Crystal; Space group; System; Theory; Remark; Result; measured
Hg3ZnTe4; Amm2; -; DFT (PBEsol); -; incompressibility 44 GPa; -
V3Co7; C2/m; -0.5% biaxial strain in the (100) plane; SCAN+rVV10; -; calculated E_gap 0.0 eV; -
SrPdFeAl5; Imm2; -; DFT (LDA); doubtful: it includes the strain energy of another functional's geometry; E_f -0.4 eV atom⁻¹; -
UZnGa; P63/mmc; -; SevenNet-0 (machine-learned potential); -; incompressibility 89 GPa; -
Ag₄CuAl₃; #10; -; EAM (force field); -; "shear modulus (VRH average) 32.78 GPa; Young's modulus E in the Hill approximation 89.48 GPa; ν_VRH 0.365; isotropic aggregate VP 4.586 km s⁻¹; transverse acoustic velocity vT in polycrystalline form 2.115 km s⁻¹; Debye temperature (elastic) 279.7 K"; -
A15 Mo₃Al; #223; biaxially strained by +1.5% in the (111) plane; CHGNet 0.3.0 (machine-learned potential); -; "strain energy Es 3.269 meV per atom; ⟨σ∥⟩ (tension positive) 2.144 GPa"; -
CrRu5; P-62m; -; WC; -; density of states N(E) averaged over approximately EF ± 0.2 eV 0.872 states/eV per atom; -
V₆NiSi; #200; -; SevenNet-l3i5 (machine-learned potential); -; "isotropic aggregate VP 6.354 km s⁻¹; transverse acoustic velocity vT in polycrystalline form 2.960 km s⁻¹; Debye temperature (elastic) 424.3 K"; -
Zr4N4AtI3; Pmm2; -; rev-vdW-DF2; -; atomic volume 25 Å³/atom; -
Cl; Cmce; -; DD-PBE0; -; calculated E_gap 6.2 eV; -
Pb5S2SeTe2; I4mm; +1% biaxial strain in the (110) plane; AK13; -; hole effective mass mh* harmonically averaged over directions 0.293 m₀; -
Ca₂BiSbO₆; #12; cell parameters taken from Ba₂BiSbO₆; HSE06@PBE; -; calculated E_gap 3.0 eV; -
LaIr₂GeSi; #107; -; PET-OMat-S (machine-learned potential); -; atomic volume 18 Å³/atom; -
V₂Fe₂PtNi₃; #107; -; DFT (r2SCAN); -; "density of states N(E) averaged over approximately EF ± 0.2 eV 0.709 states/eV per atom; electron spin polarization in an energy window around EF -7.72 %; shear modulus (VRH average) 89.26 GPa; Young's modulus E in the Hill approximation 233.5 GPa; C11 249.0 GPa; C12 187.1 GPa"; -
HfSi₃O₈; #12; -; DFT (r2SCAN); -; "length of lattice vector a 8.555 Å; b lattice parameter 5.719 Å; length of lattice vector c 4.346 Å; volumetric mass density 6.108 g/cm^3; mean NN distance 1.805 Å; angle between the a and c axes of the conventional cell 92.37 °"; -
Li5PTe; P4/mmm; -; hybrid DFT (HSE06); doubtful; hole effective mass mh* harmonically averaged over directions 0.501 m₀; -
ZnSnSeTe; #156; cell parameters taken from CdSnSeTe; TASK; -; calculated E_gap 0.3 eV; -
wurtzite-stannite MgCu₂SiSe₄; -; uniaxially strained by -1% along [010]; DFT (r2SCAN); -; calculated E_gap 1.4 eV; -
CoNb₂O₆; #12; -; DFT (r2SCAN); -; magnetic moment 0.3 μB per atom; -
Cu₃Se₂; #155; P = 4 GPa; hybrid DFT (HSE06); -; atomic volume 16 Å³/atom; Cu3Se2 (P-421m) at ambient pressure: volume = 17.54 Å³/atom (diffraction)
ZrCr₂Se₈; #164; -; r2SCAN+D3(BJ); -; "volumetric mass density 4.770 g/cm^3; mean NN distance 2.217 Å; length of lattice vector a 7.326 Å; length of lattice vector c 6.193 Å; average nearest-neighbor distance at the 4-coordinate Cr site 2.188 Å"; -
SrCuSBr; #129; -; OFR2; doubtful; hole effective mass mh* harmonically averaged over directions 1.077 m₀; -
CO₂; #64; P = 0.5 GPa; r2SCAN+D3(BJ); doubtful; "b lattice parameter 4.740 Å; length of lattice vector c 6.409 Å"; -
Sr2TiNbO6; C2/m; -; hybrid DFT (HSE06); -; density of states N(E) averaged over approximately EF ± 0.2 eV 0.183 states/eV per atom; -